1. Sn3PbGe4Si4 (Cm, monoclinic), +1% uniaxial deformation along [010]: DFT-r2SCAN (remark: doubtful: the gap is so narrow that the bands may be crossed or inverted) computed direct gap Eg,dir 0.081 eV
2. Si3Ge3N8 (R3, rhombohedral), +3% uniaxial deformation along [0001]: DFT-HSE06 computed direct gap Eg,dir 4.300 eV
3. Rb2PdF6 (Fm-3m, cubic), -3% (001) biaxial strain: HSE06@PBE computed direct gap Eg,dir 4.413 eV
4. Janus SnSSe (P3m1), at 0.5 GPa: GW (G0W0@LDA) computed direct gap Eg,dir 1.680 eV
5. Mg3In2N4 (C2/c, monoclinic): HSE06@PBE computed direct gap Eg,dir 1.110 eV
6. rock-salt ZnO, -2% (111) biaxial strain: GW (G0W0@LDA) computed direct gap Eg,dir 3.471 eV [expt.: unstrained ZnO (P63mc): band gap = 3.37 eV (powder, 10 K, photoluminescence)]
7. orthorhombic LaTaO4: DFT-PBE computed direct gap Eg,dir 3.575 eV
8. TaVO5 (I4mm, tetragonal): TPSS computed direct gap Eg,dir 0.221 eV
9. AgCoO2 (R-3m, rhombohedral), +1.5% uniaxial deformation along [0001]: DFT-PBEsol computed direct gap Eg,dir 0.341 eV
10. SnSi2Ge3 (I-4m2, tetragonal), -1.5% (001) biaxial strain: DFT-PBE computed direct gap Eg,dir 0.309 eV
11. InAl2PAs2 (Imm2, orthorhombic), -1.2% (010) biaxial strain: HSE06@PBE computed direct gap Eg,dir 2.080 eV
12. SiC3 (P-4m2, tetragonal), +4.5% biaxial strain parallel to (001), zero out-of-plane strain: DFT (LDA) computed direct gap Eg,dir 1.637 eV
13. KRbAu2O4 (Amm2, orthorhombic), -2% (001) biaxial strain: PBE+rVV10L computed direct gap Eg,dir 1.944 eV
14. InGaSSe (Pm), +1.5% uniaxial strain along [100]: DFT (LDA) computed direct gap Eg,dir 0.346 eV
15. B4N3As (Cm), on the lattice of B4N3P: DFT-r2SCAN (remark: doubtful: the gap is so narrow that the bands may be crossed or inverted) computed direct gap Eg,dir 0.242 eV
16. HfO2 (P4_2/nmc, tetragonal), +3% (110) biaxial strain: GW (G0W0@LDA) computed direct gap Eg,dir 6.405 eV [expt.: unstrained HfO2 (monoclinic, P21/c): smallest direct gap = 5.61 eV (powder, 300 K, diffuse reflectance)]
17. PbSnO2 (P4mm, tetragonal), +1.5% uniaxial deformation along [110], cell otherwise fixed: HSE06@PBE computed direct gap Eg,dir 2.517 eV
18. InP, strained +3.6% in shear between [110] and [001]: DFT-PBEsol computed direct gap Eg,dir 0.457 eV [expt.: unstrained InP (zincblende, F-43m): band gap = 1.41 eV (0 K)]
19. HfSnSi2O8 (I-4m2, tetragonal), -2.4% (001) biaxial strain: HSE06@PBE computed direct gap Eg,dir 4.726 eV
20. Na2SnTeO6 (R-3, rhombohedral): HSE06@PBE computed direct gap Eg,dir 2.543 eV
21. In3GaO6 (R3, rhombohedral): revTPSS computed direct gap Eg,dir 1.259 eV
22. SrHfS3 (P4mm, tetragonal): RPBE computed direct gap Eg,dir 1.253 eV
23. elpasolite Cs2NaScBr6: DFT-PBEsol computed direct gap Eg,dir 3.161 eV
24. high quartz (SiO2), 2.5 GPa: DFT-HSE06 computed direct gap Eg,dir 7.508 eV [expt.: SiO2 (P42/mnm) at ambient pressure: optical gap = 8.75 eV (single crystal, 290 K, optical absorption threshold)]